Simulation summary

CsHBrI (Pm)
functional: DFT (PBEsol)
average volume per atom: 41 Å³/atom

HfZnN2 (I-42d)
functional: DFT (r2SCAN)
average volume per atom: 13 Å³/atom

HfSc2S4 (Cmmm)
functional: rVV10
average volume per atom: 20 Å³/atom

calcium chromate(VI) (I4_1/amd), under 2.5 GPa
functional: DFT (PBEsol)
average volume per atom: 13 Å³/atom
experiment: CaCrO4 (I41/amd) at ambient pressure: volume 13.89 Å³/atom (diffraction)

SnGe4Se4Te (R3m), +1.5% biaxial strain in the (0001) plane
functional: hybrid DFT (HSE06)
average volume per atom: 25 Å³/atom

Cu2ZnCl4 (I-42m)
functional: DFT (r2SCAN)
average volume per atom: 22 Å³/atom

PtAlPb (F-43m)
functional: DFT (PBEsol)
average volume per atom: 21 Å³/atom

InMn2AgTe4 (I-42m)
functional: hybrid DFT (HSE06)
average volume per atom: 33 Å³/atom

Al2GaN2P (P2_1)
functional: N12
average volume per atom: 13 Å³/atom

AlRh2La2Si (P4mm)
functional: DFT (r2SCAN)
average volume per atom: 22 Å³/atom

Ga2Al3InN6 (Cm), ε_biax = +1.5% in the (001) plane
functional: DFT (PBEsol)
average volume per atom: 12 Å³/atom

Sr4PN3 (Cm)
functional: r2SCAN+SOC
average volume per atom: 25 Å³/atom